Simulation summary

Compound	Symmetry	System	Method	Remark	Theoretical band gap [eV]	expt.
zinc-blende boron nitride	-	-	rev-vdW-DF2	-	4.52	band gap 6.1 eV (cubic, single crystal, indirect, absorption onset, reflectance and transmittance)
ilmenite iron(II) titanate	-	-	HSEsol	-	2.08	-
ordered GaSn0.5Ge0.5S3	Fdd2	-	HSE06 hybrid DFT	-	2.11	-
SrGa2S4 (strontium thiogallate)	Fddd	r2SCAN-optimized structure	DD-RSH-CAM with spin-orbit coupling	-	4.80	band gap 4.4 eV (orthorhombic)
SrGeO3 (strontium germanate)	Pm-3m	-	HSEsol	-	2.36	band gap 2.7 eV (cubic perovskite)
antifluorite potassium sulphide	-	-	HSE06 hybrid DFT	-	3.30	-
inyoite (CaB3O3(OH)5·4H2O)	-	-	LAK	-	5.47	-
Tl6SeI4 (thallium selenoiodide)	P4/mnc	-	revPBE	it relaxed far from the starting structure	2.08	band gap 1.86 eV
CdCl2 (cadmium chloride)	R-3m	structure from r2SCAN with the rVV10 vdW correction	DD-r²SCANH with spin-orbit coupling	-	6.44	band gap 6.4 eV (single crystal, near-normal-incidence reflectance)
defect chalcopyrite mercury thiogallate	-	-	PBE0	-	3.33	band gap 2.84 eV (300 K, same data interpreted as direct gap, unpolarized, optical measurements)
NaLuS2 (sodium lutetium sulfide)	R-3m	r2SCAN-optimized structure	TASK	-	3.54	-
CsSnI3 (cesium tin iodide)	Pnma	-	B3LYP	it relaxed far from the starting structure	2.02	-